1. trigonal Nb2C (P-3m1), +2.4% biaxial strain in the (0001) plane, other dimensions held: PBE average DOS within approximately ±0.2 eV of the Fermi level 0.495 states/eV per atom, strain energy per atom 25.67 meV per atom, average in-plane stress (tensile positive) 11.63 GPa
2. orthorhombic Ga4P3Sb (Amm2): SevenNet-l3i5 (machine-learned potential) formation energy from the elements -0.30 eV/atom
3. monoclinic Sr2MgB2S6 (C2/m): PBEsol calculated band gap Eg 1.50 eV
4. tetragonal SrPd2AsGe (I4mm): PET-MAD-S 1.6 (machine-learned potential) modulus of rigidity (Hill average) 33.17 GPa, modulus of elasticity (Hill average) 87.49 GPa, elastic tensor component C11 131.8 GPa, elastic tensor component C12 33.52 GPa, elastic tensor component C13 69.63 GPa, elastic tensor component C33 121.1 GPa
5. orthorhombic TaTi3Si4 (Pmmm): PBEsol a-axis length 3.554 Å, lattice parameter b 4.314 Å, c-axis lattice parameter 7.557 Å, density 6.261 g/cm³, average nearest-neighbour interatomic distance 2.586 Å, minimum distance from Si to its nearest neighbors 2.567 Å
6. hexagonal Sr3Co3Cu5Cd4 (P63mc): PBE formation energy from the elements 0.06 eV/atom
7. trigonal Ga4Te2SeS (P3m1): PBE+D3(BJ) V/N 26.4 Å³/atom
8. fcc Co: PBE average DOS within approximately ±0.2 eV of the Fermi level 1.193 states/eV per atom, average Fermi velocity 3.672 10⁵ m/s, spin polarisation in the vicinity of the Fermi level -74.48 %, modulus of rigidity (Hill average) 101.5 GPa, modulus of elasticity (Hill average) 263.0 GPa, elastic tensor component C11 292.7 GPa [observed: Young's modulus = 199.7 GPa (β (fcc), 298 K), C11 = 225 GPa (298 K); Co (P63/mmc): shear modulus = 77.5 GPa (0 K)]